Calculated properties

CuScCl4 [I-4] / DSH / calculated band gap Eg 6.56 eV
Ir2PtNiAl2 [P4mm], in the Co2PtNiAl2 lattice / vdW-DF2 / calculated band gap Eg 0.00 eV
KAgCdSeS [P-1] / vdW-DF3-opt2 / calculated band gap Eg 1.61 eV
Zr3Mo2 [R-3m], in the Ti3Mo2 lattice / HSE06 / calculated band gap Eg 0.00 eV
HgZn3SeTe3 [R3m], in the HgZn3STe3 lattice / GW (G0W0@HSE06) / calculated band gap Eg 1.01 eV
cubic distrontium silicide [Fm-3m] / LMBJ / calculated band gap Eg 0.75 eV
Ti2PdAl3 [R-3m] / HSE06 / calculated band gap Eg 0.00 eV
B2 VRu / GW (G0W0@PBEsol) / calculated band gap Eg 0.00 eV [experiment: band gap = 0 eV (CsCl type, a metal, no gap)]
MgBiO3 [R3] / HSE06 / calculated band gap Eg 1.98 eV
Li5HF4 [R-3m] / RS-DDH / calculated band gap Eg 8.69 eV
TiRhNiCu [Pmmm], in the HfRhNiCu lattice / LDA / calculated band gap Eg 0.00 eV
Au [Fm-3m], -3% uniaxial strain along [001] / r²SCAN / calculated band gap Eg 0.00 eV [experiment: unstrained Au (Fm-3m): band gap = 0 eV (a metal, no gap)]
herzenbergite (stannous sulfide) / r²SCAN / calculated band gap Eg 1.18 eV [experiment: band gap = 1.08 eV (300 K, optical absorption)]
Mg4TaVAs6 [Cm] / HSE06 / calculated band gap Eg 0.90 eV
Cs2H2SSe [Pm], in the Rb2H2SSe lattice / revPBE0 / calculated band gap Eg 4.94 eV
PbSi2Ge2 [Cm], in the SnSi2Ge2 lattice / HSE12s / calculated band gap Eg 0.34 eV
HP-Bi2O3 [P31c] / r2SCAN0+SOC / calculated band gap Eg 3.70 eV [experiment: Bi2O3 (phase not stated): band gap = 2.8 eV (n-type)]
Ag2HgI4 (silver mercuric iodide) [P-42m] / GFN1-xTB (tight binding) / calculated band gap Eg 3.24 eV [experiment: Ag2HgI4 (I-4): band gap = 2.45 eV (nanostructure, diffuse reflectance)]
HgZn2SeTe2 [Imm2], uniaxial ε_[010] = +1%, ε⊥ = 0 / HSE06 / calculated band gap Eg 1.00 eV
CdZn2S3 [I-4m2], (001) plane strained biaxially by -1.5% / HSE06 / calculated band gap Eg 2.77 eV
ordered AlP0.25As0.75 [R3m], under 4 GPa / PBEsol / calculated band gap Eg 1.17 eV
Ru5Cu3 [P-6m2], on the lattice of Ru5Pt3 / HSEsol / calculated band gap Eg 0.00 eV
w-BN [P63mc] / HSE06 / calculated band gap Eg 6.52 eV [experiment: BN (hexagonal, P63/mmc): band gap = 6.4 eV (approximate)]
Sn2PbSi [I-42d] / r²SCAN / calculated band gap Eg 0.00 eV
Sr4CdHgAs4 [Cm], +1% (001) biaxial strain, out-of-plane dimension fixed / DD-RSH-CAM+SOC / calculated band gap Eg 0.83 eV
MnCo2Ga3 [P4/mmm] / PBEsol+SOC / calculated band gap Eg 0.00 eV
Mg4S2SeTe [I-42m] / HSE06 / calculated band gap Eg 3.12 eV
β-gallium sesquioxide, (001) plane strained biaxially by +2% / LDA / calculated band gap Eg 1.96 eV [experiment: unstrained Ga2O3 (monoclinic, C2/m): band gap = 4.9 eV]
rhombohedral barium metatitanate, under uniaxial strain of +1.5% in the [11-20] direction / revTPSS / calculated band gap Eg 2.42 eV [experiment: unstrained BaTiO3 (tetragonal, P4mm): band gap = 3.2 eV]
Au2Ga2Se3Te [C2] / SCAN0 / calculated band gap Eg 1.47 eV
CuPN2 [I-42d], +2.4% uniaxial strain along [001] / HSE06 / calculated band gap Eg 3.50 eV
CsGaAsH [P3m1] / HSE06 / calculated band gap Eg 1.69 eV